First-principles data

Crystal	Symmetry	System	Theory	Calculated widest gap near the Fermi level [eV]	Calculated gap between filled and empty levels [eV]	measured
trigonal Ge$_2$SSe	P3m1	antimony substituting for sulfur (Sb$_{S}$) (site 1 of 3), site fraction 1/12	hybrid DFT (HSE06)	0.244	0.000	undoped Ge2SSe (alloy, Pnma): band gap 1.28 eV (optical absorption)
chalcopyrite cadmium germanium diphosphide	-	selenium substituting for cadmium (Se$_{Cd}$), site fraction 1/10	r²SCAN+rVV10	1.192	1.192	undoped CdGeP2 (chalcopyrite, I-42d): band gap 1.72 eV